Task: estimate the PET-OMat-S (machine-learned potential) result for MgIn2AlSn2 [Ibam].
Answer: volume 26.4 Å³/atom

In the lab, unstrained Bi2O3 (β, tetragonal, P-421c) shows a band gap of 2.58 eV.
Q: What does HSE06 give for Bi2O3 [P-421c] (+1% uniaxial strain along [110], other dimensions held)?
A: The calculated E_g^dir is 2.839 eV, the strain energy is 0.223 meV per atom and the longitudinal stress in uniaxial tension (+) or compression (−) is 0.713 GPa.

Q: What does PBEsol give for ScCuGe [P63/mmc] (remark: doubtful)?
A: The electronic DOS in a window of about ±0.2 eV centered on the Fermi energy is 0.430 states/eV per atom.

Q: What does HSE06 give for SnPb2STe2 [Imm2]?
A: The volume is 31.2 Å³/atom.

When Mg14Si5O24 (Pbam) is measured, the volume is 9.72 Å³/atom (diffraction).
Q: What does PBEsol give for Anh-B (Mg14Si5O24)?
A: The volume is 9.8 Å³/atom.

Q: What does r2SCAN give for Ti6SnBi2 [P-62m]?
A: The volume is 19.8 Å³/atom.

Task: estimate the PBEsol+U+SOC result for Mg2GdAg [I4/mmm] (at 4.5 GPa).
Answer: net spin moment 0.00 Bohr magnetons per atom

Task: estimate the PBEsol result for PuRh2Si2 [I4/mmm] (+1% biaxial strain in the (100) plane) (remark: not the ground state).
Answer: calculated E_gap 0.00 eV

Task: estimate the EAM (force field) result for Co4Pd3Ni [Immm].
Answer: bulk modulus K 175 GPa

Task: estimate the SevenNet-l3i5 (machine-learned potential) result for RbYIn2I6 [R3] (remark: doubtful: it relaxed to a cell whose proportions differ from the given one's by over 8%).
Answer: lowest optical phonon frequency at Γ (imaginary shown as negative) 18.29 cm-1

Q: What does MS-PBEl give for ordered Cd0.75Zn0.25S [P-43m]?
A: The hole effective mass (harmonic mean over directions) is 0.371 m₀.

Q: What does vdW-DF2 give for ordered Ta0.5Nb0.5Co2 [F-43m]?
A: The volume is 13.4 Å³/atom.

Q: What does LDA give for RbKHgSb [P-6m2]?
A: The electronic DOS in a window of about ±0.2 eV centered on the Fermi energy is 0.548 states/eV per atom.

Experimentally, unstrained SiC (R3m) has a volume of 10.34 Å³/atom (diffraction).
Task: estimate the r2SCAN result for 87R-SiC [R3m] (+2.4% biaxial strain in the (11-20) plane).
Answer: volume 10.8 Å³/atom

Q: What does r2SCAN give for Sc4N2Se3 [C2/m]?
A: The formation energy per atom is -2.01 eV/atom.

Task: estimate the PBEsol+DMFT result for Mo5CrN6 [C2/m].
Answer: maximum long-time d-shell magnetic moment in the paramagnetic phase 2.806 μB and largest unscreened (instantaneous) d-shell local moment 3.030 μB

Q: What does GW (G₀W₀@r2SCAN) give for KRuAlH6 [P312]?
A: The calculated E_g^dir is 3.636 eV.

Q: What does PET-OMat-S (machine-learned potential) give for NbFe2Ni5 [I4/mmm] (remark: without LO-TO splitting)?
A: The maximum zone-center phonon frequency (no LO-TO splitting) is 287 cm-1.

Task: estimate the HSE06 result for Lu2O2Cl5 [Cmmm].
Answer: electronic DOS in a window of about ±0.2 eV centered on the Fermi energy 1.065 states/eV per atom

Task: estimate the r2SCAN result for Mg2CuAlSe4 [I-42m].
Answer: hole effective mass (harmonic mean over directions) 0.965 m₀, arithmetic mean of the Voigt and Reuss shear moduli 22.41 GPa, modulus of elasticity (Hill average) 59.68 GPa, C11 75.89 GPa and C12 49.52 GPa

Q: What does HSE06 give for HfCuGeSi [P4/nmm]?
A: The electronic DOS in a window of about ±0.2 eV centered on the Fermi energy is 0.282 states/eV per atom.

Q: What does HSE06 give for YCuPb [P63/mmc]?
A: The volume is 22.8 Å³/atom.

Task: estimate the PBEsol result for Co3Cu [P63/mmc].
Answer: mass density 9.383 g/cc, ⟨d_NN⟩ 2.460 Å, lattice parameter along the a axis 4.945 Å, unit-cell parameter c 4.018 Å and ⟨d⟩ from the Cu site to its 12 NNs 2.471 Å

Task: estimate the PET-MAD-S 1.6 (machine-learned potential) result for Y4GeBiSe2 [Imma] (-3% biaxial strain in the (001) plane).
Answer: strain energy 26.78 meV per atom and mean in-plane stress (negative in compression) -5.924 GPa

Q: What does r2SCAN+SOC give for Sr2In [P-62m]?
A: The formation energy per atom is -0.41 eV/atom.

Q: What does HSE06 give for ordered In0.6Al0.4P0.6As0.4 [R3m] (-2.4% biaxial strain in the (0001) plane)?
A: The volume is 23.7 Å³/atom.

When unstrained AgAlO2 (β, cristobalite type) is measured, the band gap is 2.95 eV.
Q: What does LDA give for AgAlO2 [P63/mmc] (+6.75% shear strain between [0001] and [11-20])?
A: The calculated E_gap is 1.51 eV.

Q: What does HSE06+D3 give for CH4N2Se [Pmc21]?
A: The average electron effective mass is 1.76 m₀.

Task: estimate the PBEsol result for LiNbFeSn [F-43m].
Answer: hole effective mass (harmonic mean over directions) 0.897 m₀, arithmetic mean of the Voigt and Reuss shear moduli 81.08 GPa, modulus of elasticity (Hill average) 207.6 GPa, C11 257.7 GPa and C12 106.9 GPa

Measurements on CdS (F-43m) find a volume of 24.81 Å³/atom (diffraction).
Q: What does PET-OMat-S+D3(BJ) (machine-learned potential) give for CdS [P63mc]?
A: The volume is 25.2 Å³/atom.

Q: What does r2SCAN give for ordered CdSe0.8Te0.2 [R3m]?
A: The average electron effective mass is 0.08 m₀.

Task: estimate the MN15-L result for Li4CdN2 [C2/m] (+1.2% biaxial strain in the (0001) plane).
Answer: absorption edge at α = 10 μm⁻¹ 2.173 eV, reflectance at 589 nm 29.34 %, refractive index at 589 nm 3.314, refractive index at 193 nm 1.369 and imaginary refractive index (193 nm) 1.128